Calculated properties

Formula  Symmetry  System  experimental value  Method  Remark  Result
EuAg2Si2  I4/mmm, No. 139  -0.8% isotropic strain within the (110) plane  -  r2SCAN  -  net moment 1.36 μB per atom
MnFe8Ni3  Pmmm, No. 47  at a pressure of 2.5 GPa  -  HSE06  -  density of states within about 0.4 eV of the Fermi level 0.281 states/eV per atom; spin polarisation near the Fermi level -14.17 %; largest spin moment on one atom 3.913 μB
K2CuAuCl6  I4/mmm, No. 139  +1% isotropic strain within the (001) plane  -  HSE06  -  volume 27.9 Å³ per atom
Pb3Au2Zn2P4  P-3m1, No. 164  shear strain of +1.2% between the [11-20] and [0001] directions  -  HSE06  -  calculated band gap 0.00 eV
LiAuF2  R-3m, No. 166  -  -  r²SCAN50  -  calculated band gap 5.51 eV
Mn3Pt4In  I4/mmm, No. 139  -  -  MACE-MPA-0 (machine-learned potential)  not the ground state; without LO-TO splitting  top optical phonon 239 cm⁻¹
C12H12Cl12  P-1, No. 2  -  -  optPBE-vdW  -  hole mass (harmonic mean over directions) 3.501 m_e
Ga2Al2BAs5  Cm, No. 8  Cm atomic arrangement with 58% mixed pairs  -  PBEsol  doubtful: it relaxed to a cell whose proportions differ from the given one's by over 8%  volume 20.9 Å³ per atom
In2AlPAs2  P-3m1, No. 164  -  -  revTPSS  -  density of states within about 0.2 eV of the Fermi level 0.471 states/eV per atom
Al2GeS  I-42d, No. 122  at a pressure of 4 GPa  -  B1WC  -  onset of strong absorption (10 per μm) 2.918 eV; reflectance at 589 nm 28.50 %; refractive index at 589 nm 3.291; extinction coefficient at 589 nm 0.002; refractive index at 193 nm 1.850; extinction coefficient at 193 nm 2.424
Nb2Pt  P4/nmm  -  -  r2SCAN  -  density 12.24 g/cm³; mean distance to the nearest neighbour 2.740 Å; lattice constant a 3.352 Å; lattice constant c 9.199 Å; mean distance from the Pt site to its 14 nearest neighbours 2.979 Å
K2HfHF5  Amm2, No. 38  at a pressure of 16 GPa  -  B3PW91  -  calculated smallest direct gap 7.668 eV; median energy of the optical transitions 15.26 eV
PbSnSeTe  P4mm, No. 99  -3% strain applied along the [001] axis  -  PET-MAD-S 1.6 (machine-learned potential)  -  volume 30.8 Å³ per atom
InSH  Pm, No. 6  -1% strain applied along the [001] axis  -  r²SCAN+D4  -  hole mass (harmonic mean over directions) 2.528 m_e
ScIn3AlN5  Imm2, No. 44  +1% isotropic strain within the (001) plane  -  GAM  -  energy relative to the unstrained cell 1.251 meV/atom; mean in-plane stress, positive in tension 1.435 GPa
Sc2FeAl4Si2  I4/mmm, No. 139  -  -  MS-PBEl  -  density of states within about 0.2 eV of the Fermi level 0.442 states/eV per atom
PuRh2Si2  I4/mmm, No. 139  +2% isotropic strain within the (100) plane  -  HSE06  not the ground state  density of states within about 0.2 eV of the Fermi level 0.303 states/eV per atom; spin polarisation near the Fermi level -1.04 %; largest spin moment on one atom 4.880 μB
NaAc2FeSe6  Fm-3m, No. 225  -  -  HSE12s  -  largest spin moment on one atom 3.688 μB
Mn3FeB3C  Pm, No. 6  +0.8% isotropic strain within the (001) plane  -  TASK  -  density of states within about 0.2 eV of the Fermi level 0.335 states/eV per atom; spin polarisation near the Fermi level 14.70 %; largest spin moment on one atom 2.795 μB
Ga2AlN2P  Imm2, No. 44  -  -  GAM  -  hole mass (harmonic mean over directions) 0.521 m_e; shear modulus (Hill average) 81.51 GPa; Young's modulus (Hill average) 198.9 GPa; median energy of the optical transitions 5.822 eV; Poisson's ratio (Hill average) 0.220
TlHO  P-1, No. 2  -  TlHO (phase not stated): formation enthalpy -57.44 kcal/mol (298 K)  RPA@r²SCAN  doubtful: it includes the strain energy of another functional's geometry  energy of formation -0.29 eV per atom
InBr3  -  sheet  -  HSE06  -  mean electron mass 0.61 electron masses
C10F8  P21/c  at 1 GPa  C10F8 (P21/c) at ambient pressure: volume 11.76 Å³/atom (100 K, diffraction)  r²SCAN+D3(BJ)  -  volume 11.2 Å³ per atom
Ni2Si  Pnma  -  volume 10.87 Å³/atom (diffraction)  PET-MAD-S 1.6 (machine-learned potential)  -  volume 10.6 Å³ per atom